Simulation summary

We ran LDA on GePb2SiC3Sn (Pmm2) and found that its ΔE_f is 0.89 eV/atom.
When a neutral interstitial Cu atom in ordered Ag2S0.5Se0.5 (Amm2) (supercell size: 24 atoms) is calculated with GGA-PBE, the computed maximum bandgap in the neighbourhood of the Fermi energy is 0.243 eV and the computed gap between the highest occupied and lowest unoccupied levels is 0.000 eV.
When SrGa2Al2 (C2/m) is calculated with GGA-PBEsol, the ΔE_f is -0.33 eV/atom.
When the neutral Se vacancy in a sheet of Zr3S4Se2 (supercell size: 27 atoms) is calculated with MS2, the work function φ is 5.06 eV.
When ordered CaZr0.5Ti0.5O3 (C2/m) is calculated with LDA (remark: doubtful: it includes the strain energy of another functional's geometry), the ΔE_f is -3.57 eV/atom.
When TiAl (P-6m2) is calculated with GGA-PBE, the mean density of states in a window of roughly ±0.2 eV centred on E_F is 1.251 states/eV per atom and the Fermi-surface average of v_F is 2.948 10⁵ m/s.
Measurements on MnAl2O4 (Fd-3m) find an ordered moment of 3.91 μB (cubic, for Mn, 4.2 K). We ran SCAN on MnAl2O4 spinel and found that its highest spin magnetic moment among all atomic sites is 4.444 Bohr magnetons.
When a Ga-on-Si substitution (site 1 of 5) in SnSi5C6 (P3m1) (site fraction 1/15) is calculated with GGA-PBE (remark: doubtful), the total spin moment per cell is 0.247 Bohr magnetons and the highest spin magnetic moment among all atomic sites is 0.033 Bohr magnetons.
We ran r²SCAN on the (100) surface of CoNi2Si6 (Immm) (3.8 Å film) (remark: doubtful: it includes the strain energy of another functional's geometry) and found that its surface energy σ is 1.57 J/m².
When a film, in (11-20) orientation, of Sr2NF (t_film ≈ 8 Å, surface ∥ parent {110}_cubic, outermost F → Br) is calculated with GGA-PBE, the EA is 2.01 eV.
When the (11-20) surface of Na6SiTe (P-6m2) (8.0 Å film) is calculated with GGA-PBE, the work function φ is 2.90 eV.
When a neutral Se-on-Te antisite defect in a sheet of ordered In0.5Ga0.5Se0.5Te0.5 (supercell size: 36 atoms) is calculated with GGA-PBEsol (remark: doubtful), the valence band maximum below the vacuum level is 5.03 eV.
When WMoC (P3m1) is calculated with GGA-PBEsol, the lowest optical phonon frequency at Γ (imaginary shown as negative) is 164.0 cm-1.
We ran GGA-PBEsol on CoNiGeSi(0 1 0) surface (Pmc2_1) (5.8-Å-thick slab) and found that its mean density of states in a window of roughly ±0.2 eV centred on E_F is 0.453 states/eV per atom.
When ordered In0.25Ga0.75P0.75As0.25 (P1) is calculated with r²SCAN, the hole conductivity effective mass (directional harmonic mean) is 0.198 m_0.
We ran LDA on ordered Zr0.5Ti0.5Ge(11-20) surface (P-6m2) (5.9-Å-thick slab) and found that its mean density of states in a window of roughly ±0.2 eV centred on E_F is 0.712 states/eV per atom.
When a nanosheet of HfZrSeS3O2 (in-plane strain ε_xx = ε_yy = -2%) is calculated with r²SCAN (remark: doubtful), the valence band maximum below the vacuum level is 5.32 eV.
We ran SevenNet-l3i5 (machine-learned potential) on the neutral O vacancy in zircon-type LuPO4 (I4_1/amd) (36 atoms per supercell, pure elements as reference) and found that its formation enthalpy is 4.97 eV.
When ordered Zr0.5Ti0.5O2(1 0 0) surface (Pmma) (3.9-Å-thick slab) is calculated with RPBE (remark: doubtful: it includes the strain energy of another functional's geometry), the surface energy σ is 0.44 J/m².
We ran SCAN on In3PAs2(1 0 0) surface (C2) (18.9-Å-thick slab) and found that its EA is 4.23 eV.
In experiments on Te (P3121), the work function is 4.7 eV (contact potential). We ran GGA-PBE on the (0001) surface of trigonal Te (P3121) (21.8 Å film) and found that its work function φ is 4.72 eV.
We ran LDA on ordered Sn0.5Si0.5O2 (Cmmm) and found that its highest Γ-point phonon frequency of the simulation cell is 842.9 cm-1.
When a Se-on-N substitution in HfZrCN (P3m1) (site fraction 1/9) is calculated with LDA, the substitution energy is 4.00 eV.
When ordered W0.6Mo0.4(1 0 0) surface (C2/m) (12.8-Å-thick slab) is calculated with GGA-PBE, the mean density of states in a window of roughly ±0.2 eV centred on E_F is 0.733 states/eV per atom.
We ran optB88-vdW on the neutral Nb vacancy in NbWAl6 (P4/mmm) (supercell size: 32 atoms) (remark: doubtful: the average over energy may be far from the value at the Fermi level itself, and can even change the other way) and found that its mean density of states in a window of roughly ±0.4 eV centred on E_F is 0.388 states/eV per atom.
We ran PET-OMat-S (machine-learned potential) on a neutral S vacancy in a sheet of Hf3S2Se2Te2 (27-atom cell, from the pure elements) and found that its formation enthalpy is 3.25 eV.
When a neutral Ge-on-Si antisite (site 3 of 5) in GeSi2 (Cm) (36-atom cell) is calculated with GGA-PBEsol, the mean radial shift ⟨Δr⟩ of the defect's first neighbours (negative if inward) is 0.036 Å and the largest host-atom relaxation distance is 0.038 Å.
Experimentally, bulk AgGaS2 (I-42d) has a band gap of 2.7 eV (77 K, photoluminescence excitation). When tetragonal AgGaS2(1 1 0) surface (4.1-Å-thick slab) is calculated with HSE06@PBE, the computed band gap E_g is 3.52 eV.
When a nanosheet of ZrSnS4 (P2/m) (3L) is calculated with HSE, the EA is 6.21 eV.
We ran GGA-PBE on AlB2P3 (P3m1) and found that its unit-cell parameter a is 3.417 Å and its lattice parameter c is 8.653 Å.
When Ga2AlSbAs2(1 0 0) surface (Imm2) (4.1-Å-thick slab) is calculated with GGA-PBEsol, the EA is 3.97 eV.
When ZnPO3 (R3) is calculated with PBE+D3 (remark: doubtful), the hole conductivity effective mass (directional harmonic mean) is 5.804 m_0.